Simulation summary

With DFT-PBE, we obtain for In2GaP2As (space group Imm2) an isotropic aggregate V_S of 2.686 km s⁻¹ and a Debye temperature Θ_D from the average sound velocity of 301.4 K.
Calculations on InGa2P2Sb (space group P3m1, #156) with PET-OMAD-S (machine-learned potential) yield a heat of formation of -0.15 eV per atom.
Calculations on Ta2MoGa (space group Fm-3m) with PET-OMat-S (machine-learned potential) yield a heat of formation of 0.00 eV per atom.
Calculations on Ga2AlPAs2 (space group Imm2, #44) (+2.4% uniaxial strain along [001], other dimensions held) with PET-OMat-S+D3(BJ) (machine-learned potential) yield a strain energy of 4.239 meV atom⁻¹ and a uniaxial stress (+ tensile, − compressive) of 2.578 GPa.
With rev-vdW-DF2, we obtain for Sn4SOSeTe (space group Pm, #6) a calculated smallest direct gap of 0.835 eV.
Calculations on CdHgSeTe (space group R3m, #160) with Stillinger-Weber (force field) yield an atomic volume of 30.9 Å^3/atom.
With PET-MAD-S 1.6 (machine-learned potential), we obtain for IrAsS (space group Pmn21, #31) a bulk modulus K of 152 GPa.
Calculations on RbPbI2Br (space group Pmmm, #47) (at 1.5 GPa, started as Pmmm) with PET-OMat-S (machine-learned potential) yield an atomic volume of 42.4 Å^3/atom.
With DFT-PBEsol, we obtain for Be (space group P63/mmc, #194) (remark: without LO-TO splitting) a top zone-centre optical mode of 705 cm-1.
With DFT-PBEsol, we obtain for BaSrHfZrO6 (space group Pmmm) (+1% uniaxial strain along [001], other dimensions held) (remark: doubtful) a hole effective mass (harmonic mean over directions) of 1.262 m_e.
With CHGNet 0.3.0 (machine-learned potential), we obtain for B2 TiPt (space group Pm-3m, #221) an atomic volume of 16.1 Å^3/atom. When it is measured, the volume is 16.26 Å³/atom (diffraction).
With WC, we obtain for MoFe2Al (space group Fm-3m) (remark: not the ground state) an atomic volume of 12.2 Å^3/atom.
With MACE-MPA-0 (machine-learned potential), we obtain for NbMoCN (space group P3m1, #156) (remark: without LO-TO splitting) a top zone-centre optical mode of 555 cm-1.
With r2SCAN+rVV10, we obtain for HfMo2N3 (space group C2/m) (+1.6% uniaxial strain along [010]) a calculated electronic band gap of 0.00 eV.
Calculations on TaWN2 (space group P4/mmm) with DFT (LDA) (remark: doubtful) yield an average electron speed at the Fermi level of 6.484 10⁵ m/s.
Calculations on stannite Cu2CdSnTe4 with DFT-HSE06 yield a calculated smallest direct gap of 0.654 eV.
With DFT-PBEsol, we obtain for thortveitite-type Cd2As2O7 (space group C2/m, #12) (-2.4% uniaxial strain along [001]) an atomic volume of 13.8 Å^3/atom. When unstrained Cd2As2O7 (C2/m) is measured, the volume is 13.55 Å³/atom (293 K, diffraction).
With DFT-PBEsol, we obtain for MnFe2Co4Ni5 (space group Pmmm, #47) a longest Ni–neighbour distance in the first coordination sphere of 2.471 Å.
With GLLB-SC, we obtain for an isolated sheet of Hf2ZrS3Se3 a calculated smallest direct gap of 1.593 eV.
Calculations on SiGeN2O (space group P21, #4) (-1% biaxial strain in the (100) plane) with DFT-PBEsol yield a longest N–neighbour distance in the first coordination sphere of 1.834 Å and a strain along the (100) plane normal of 0.580 %.
Calculations on 2H-SiC (at 12 GPa, started as wurtzite) with GW (G0W0@PBE) yield a calculated electronic band gap of 3.07 eV. In experiments on SiC (2H, P63mc) at ambient pressure, the band gap is 3.2 eV.
Calculations on CdCo2O3 (space group P3m1) (at 16 GPa) with DFT-PBEsol yield an electronic density of states near the Fermi level (within about 0.2 eV) of 0.762 states/eV per atom and a largest on-site spin moment of 2.116 μB.
Calculations on B3PAs2 (space group Imm2, #44) with rev-vdW-DF2 (remark: without LO-TO splitting) yield a top zone-centre optical mode of 762 cm-1.
Calculations on NiSiAs (space group F-43m, #216) with DFT-PBE yield a calculated electronic band gap of 0.00 eV.
With DFT-PBEsol, we obtain for HfZnO3 (space group R32, #155) (+0.75% uniaxial strain along [0001]) a lattice parameter a of 5.245 Å, a c-axis lattice parameter of 14.63 Å, a ρ of 8.341 g/cm3, an average nearest-neighbour interatomic distance of 2.024 Å, a shortest bond length from Hf to its first coordination sphere of 2.030 Å and a longest Hf–neighbour distance in the first coordination sphere of 2.161 Å.
Calculations on Nb2WCN2 (space group P3m1, #156) with MACE-MPA-0 (machine-learned potential) yield an elastic stiffness constant C44 of 91.20 GPa, a Poisson's ratio ν_H in the Hill approximation of 0.336, a longitudinal sound velocity v_l (polycrystalline) of 7.053 km s⁻¹, an isotropic aggregate V_S of 3.503 km s⁻¹ and a Debye temperature Θ_D from the average sound velocity of 530.5 K.
With DFT-HSE06, we obtain for wurtzite ZnS a calculated electronic band gap of 3.32 eV. Experimentally, it has a band gap of 3.91 eV (2H, 2 K, gap at Gamma).
Calculations on Fe8CoNi3 (space group P-3m1) with SevenNet-0 (machine-learned potential) yield a heat of formation of 0.00 eV per atom.
Calculations on HfZrSi2O8 (space group P422, #89) with SevenNet-l3i5 (machine-learned potential) yield a heat of formation of -3.00 eV per atom.
With PBE+D3(BJ), we obtain for TaSTe (space group P-6m2, #187) an atomic volume of 21.5 Å^3/atom.
With DFT-PBEsol, we obtain for NiAg2Al5 (space group Pmm2, #25) (+2.4% biaxial strain in the (001) plane) a lattice parameter a of 3.060 Å, a lattice parameter b of 3.880 Å, a c-axis lattice parameter of 10.53 Å, a ρ of 5.439 g/cm3, an average nearest-neighbour interatomic distance of 2.547 Å and a shortest bond length from Ag to its first coordination sphere of 2.474 Å.
With DFT-PBE, we obtain for t-HfO2 (at 5 GPa) an atomic volume of 10.9 Å^3/atom. In the lab, HfO2 (P21/c) at ambient pressure shows a volume of 11.53 Å³/atom (diffraction).